Task: estimate the HLE16 result for a (1 1 0) slab of orthorhombic CsRbAuP (space group No. 40) (12.2 Å thick layer).
Answer: workfunction 2.03 eV

Q: What does DD-RSH-CAM give for S substituting for Se (next to 6 Ge) in Sn2Ge5Se2Te5 (space group Cm) (1 in 6)?
A: The calculated largest energy gap near the Fermi level is 0.578 eV and the calculated energy gap between occupied and unoccupied states is 0.578 eV.

Q: What does r2SCAN give for the (110) surface of Ag4Cu (space group P4/mmm) (6.1 Å film)?
A: The specific surface energy is 1.09 J/m².

Task: estimate the r2SCAN result for Br substituting for O (4-fold site) in Ti4O5 (space group I4/m) (1 in 20).
Answer: length of lattice vector a 6.789 Å, cell length c 4.108 Å, ⟨d$_{NN}$⟩ (dopant site, 4-fold coordination) 2.528 Å and relative change in volume per atom 5.035 %

Task: estimate the PBEsol result for Pt replacing Pd ($\mathrm{Pt_{Pd}}$) in MoSi2-type Ti$_{2}$Pd (space group No. 139) (doped with 20% platinum).
Answer: DOS near E$_{F}$ (about ±0.4 eV) 0.751 states/eV per atom

Task: estimate the r²SCAN+D3(BJ) result for a (11$\bar{2}$0) slab of rhombohedral FrRuF$_{6}$ (space group No. 166) (8.1 Å thick layer).
Answer: E$_{vac}$ − E$_{VBM}$ 8.23 eV

Task: estimate the MACE-MPA-0 (machine-learned potential) result for T′-La$_{2}$CuO$_{4}$ (space group No. 139).
Answer: cell volume per atom 14.7 Å^3/atom
Experiment gives La2CuO4 (Cmce) a volume of 13.63 Å³/atom (diffraction).

Q: What does PBEsol+D3(BJ) give for a (1 0 0) slab of tetragonal Mg$_{2}$AgAlS$_{4}$ (space group No. 121) (8.5 Å thick layer)?
A: The E$_{vac}$ − E$_{VBM}$ is 6.03 eV.

Task: estimate the HSE06 result for a neutral H interstitial in Ra2MnF6 (space group P-3m1) (27-atom cell).
Answer: calculated largest energy gap near the Fermi level 4.262 eV, calculated energy gap between occupied and unoccupied states 4.262 eV, total spin moment m$_{s}$ of the cell 16 Bohr magnetons and max. atomic spin moment m$_{s}$ 4.630 Bohr magnetons

Q: What does HSE06 give for a (1 1 0) slab of tetragonal LaPd$_{2}$GeSb (space group No. 129) (8.9 Å thick layer)?
A: The workfunction is 4.16 eV.

Task: estimate the BEEF-vdW result for As substituting for Nb in WC-type NbN (space group P-6m2) (1 in 18).
Answer: DOS near E$_{F}$ (about ±0.4 eV) 0.146 states/eV per atom

Q: What does optB88-vdW give for the (100) surface of KFeAgF6 (space group C2) (11.8 Å film)?
A: The max. atomic spin moment m$_{s}$ is 4.005 Bohr magnetons.